ordered Cd₀.₆Zn₀.₄S₀.₂Te₀.₈ [Cm] | DFT-r2SCAN | volume 30.3 Å3/atom
Bi₂S₆SbSc [P1] | DFT-PBEsol | volume 25.4 Å3/atom
BaF₅La [C2/c] | BEEF-vdW | volume 17.5 Å3/atom
Br₃CsSn [R-3c] | MS0 | volume 39.4 Å3/atom
TiSiO4 [Cmmm] | DFT-r2SCAN | volume 9.1 Å3/atom
AsSnTe₂Zr₂ [P-4m2] | HSE06+D3(BJ) | volume 21.8 Å3/atom
O₂SSc₂ [P-3m1] | DFT-r2SCAN | volume 13.5 Å3/atom [expt.: O2SSc2 (P63/mmc): volume 13.43 Å³/atom (diffraction)]
CGa₂O [I-42d] | DFT (LDA) | volume 11.9 Å3/atom
ScInGaN3 [P3m1], at 6 GPa | PET-MAD-S 1.6 (machine-learned potential) | volume 10.8 Å3/atom
Na2AsPS4 [P1], -1% uniaxial strain along [001] | DFT-PBEsol | volume 22.5 Å3/atom
rock-salt SSc | r2SCAN-L | volume 17.6 Å3/atom [expt.: volume 17.23 Å³/atom (diffraction)]
CuIrMoW [Pmmm] | HSE12 | volume 14.1 Å3/atom
chalcopyrite BeGeN₂ | DFT (LDA) | volume 9.1 Å3/atom
beta-CuI [P-3m1] | PET-MAD-S 1.6+D3(BJ) (machine-learned potential) | volume 26.0 Å3/atom [expt.: CuI (F-43m): volume 27.74 Å³/atom (diffraction)]
AsNi₆Si [P4/mmm] | r2SCAN+rVV10 | volume 10.7 Å3/atom
orthorhombic CaO₃Ti | DFT (LDA) | volume 10.7 Å3/atom [expt.: volume 11.18 Å³/atom (diffraction)]
B₄Co₂Ta [Immm] | DFT-r2SCAN | volume 8.3 Å3/atom
AgGe₂Zr [P4/nmm] | DFT-r2SCAN | volume 18.1 Å3/atom
Mo4S7Te [R3m] | BLYP | volume 21.0 Å3/atom
Au₂Be [I4/mmm] | DFT-PBEsol | volume 14.0 Å3/atom
Mo₂Ta [Cmmm] | DFT-PBEsol | volume 16.0 Å3/atom
Al₂CoPt [P2₁] | PET-OMat-S (machine-learned potential) | volume 13.6 Å3/atom
B₆Nb₂Zn [P6/mmm] | HSEsol | volume 8.9 Å3/atom
NbNi₂Si₂ [P4/mbm] | DFT-r2SCAN | volume 12.3 Å3/atom